Calculated properties

According to LDA, cubic GaAl₃N₄ (P-43m) (+0.75% (001) biaxial strain) has a calculated lowest direct bandgap of 3.284 eV. When Al0.75Ga0.25N (alloy, wurtzite, P63mc) is measured, the band gap is 5.25 eV (film, 300 K, deep-UV photoluminescence).
According to evGW0@r2SCAN, tetragonal AgCuMgSnTe₄ (I-4) (+1% [001] uniaxial strain) has a calculated lowest direct bandgap of 0.639 eV.
According to HSE06, rhombohedral Ag₃SF (R3) has a calculated lowest direct bandgap of 1.730 eV.
According to r²SCAN, tetragonal Cs₂CaI₄ (I4/mmm) (+1.6% (001) biaxial strain) has a calculated lowest direct bandgap of 4.349 eV.